Experimentally, InAs (F-43m) has a volume of 27.79 Å³/atom (diffraction). r2SCAN+SOC predicts that rock-salt InAs in Fm-3m has a volume of 22.9 A^3/atom. PBEsol gives Mg3Cd2ZnS6 in P-4m2 a volume of 22.6 A^3/atom. r2SCAN+rVV10 predicts that vanadium(II) bromide in P-3m1 has a calculated bandgap of 2.11 eV. optPBE-vdW predicts that FrCdI2Cl in P4/mmm has a ΔE_f of -1.37 eV atom⁻¹. HSE06 gives Ba2CuNiO4 in C2/m (-1% biaxial strain in the (001) plane) a volume of 15.8 A^3/atom. PBEsol gives Sc2TaNbO8 in P2 a Debye temperature (elastic) of 508.7 K. PBEsol gives Al6PAs3Sb2 in P-4m2 a min. optical phonon freq. at Γ (imag. as negative) of 51.52 cm-1. HSE06 gives Mg3NbSbO8 in R3m a volume of 11.9 A^3/atom. AM05 predicts that PtGaAgZn in P4mm has a ΔE_f of -0.15 eV atom⁻¹. AM05 gives Nb3Al5 in Fmm2 a density of states within about 0.2 eV of the Fermi energy of 0.680 states/eV per atom. PET-OMAD-S (machine-learned potential) predicts that Be4IrGa in F-43m has an arithmetic mean of the Voigt and Reuss shear moduli of 125.5 GPa, an E_Hill of 301.6 GPa, a C11 of 346.6 GPa, a C12 of 79.79 GPa, a C44 of 120.4 GPa and a polycrystalline Poisson's ratio ν (Hill average) of 0.202. As measured, SiC (P3m1) at ambient pressure has a volume of 10.34 Å³/atom (diffraction). PBEsol gives 10H-silicon carbide in P3m1 (at 4 GPa) a volume of 10.2 A^3/atom. PBEsol gives BaSr5Si2O10 in Fmm2 a calculated E_g (direct) of 3.572 eV. HSE06 predicts that CuAgIn2S4 in I-4 has a maximum phonon frequency at Γ (simulation cell) of 326.8 cm-1 and a formation energy referenced to the I-42d phases of CuInS2 and AgInS2 of 6.764 meV/atom. r2SCAN+rVV10 gives CsClF6 in R-3m (-2% uniaxial strain along [11-20]) a volume of 16.8 A^3/atom. DD-r2SCANH predicts that boron monoselenide in R-3m (on the lattice of BS) has a calculated E_g (direct) of 4.581 eV.